DFT results

Formula; Symmetry; System; Theory; Remark; Mean atomic volume [Å³/atom]; experiment
HfPt2; Cmcm, No. 63; -; HSE06; -; 17.1; -
SrN6; Fddd; -; r2SCAN+D3(BJ); -; 14.7; -
MgV2O6; C2/m, No. 12; +1.6% equibiaxial strain in (001); PBEsol; doubtful: this method may have relaxed the cell to another structure than the given one; 13.4; unstrained MgV2O6 (C2/m): volume 11.28 Å³/atom (diffraction)
TiAs; P63/mmc, No. 194; +4.5% [11-20] uniaxial strain; HSE06; -; 17.2; -
InSnF5; Immm, No. 71; -1.5% equibiaxial strain in (001); AM05; -; 20.2; -
Ca3AsBr3; Pm-3m, No. 221; -; r2SCAN+D3(BJ); -; 29.1; -
Zr2TiS2Se4; P-3m1; -; rVV10; -; 23.8; -
KGeO6I; P312, No. 149; +2.4% [1-100] uniaxial strain; optB86b-vdW; -; 15.0; -
MgYCuAsP; Cm, No. 8; -; MS-PBEl; -; 20.0; -
KRbF4; Cmmm, No. 65; -; r2SCAN+D3(BJ)-ATM; -; 17.3; -
SrCu3SO3; Pm; -; PBEsol; -; 15.8; -
CaMgS2; R-3m, No. 166; -; LDA; -; 19.2; -
Cd3Hg2S5; R3m, No. 160; -; r2SCAN; -; 25.6; -
TaWNiCu; Pmmm, No. 47; -; r2SCAN+rVV10; -; 13.7; -
Y3Ga; Pm-3m; -; r2SCAN; -; 26.5; -
Na2Mg2SbAs; P4/nmm, No. 129; SL with (m, n) = (2, 2); PET-OMat-S (machine-learned potential); -; 25.7; -
alpha-Bi2Te3; -; -; optB88-vdW; -; 36.6; volume 33.95 Å³/atom (diffraction)
MgGe5; P-62m, No. 189; -; HSE06; -; 18.8; -
In2Al3As5; I-4m2; -; r2SCAN; -; 25.0; -
Zn2SSe; P3m1; -; PBEsol; -; 20.7; -
TlHfS2Cl; P21/m, No. 11; -; HISS; -; 26.9; -
Mg2Zn2S3Te; Amm2, No. 38; -; r2SCAN; -; 23.4; -
Fr2CsAgF6; Fm-3m, No. 225; -; PET-MAD-S 1.6 (machine-learned potential); -; 22.1; -
Co5Pt; Cmmm; -; PET-OMat-S (machine-learned potential); -; 11.7; -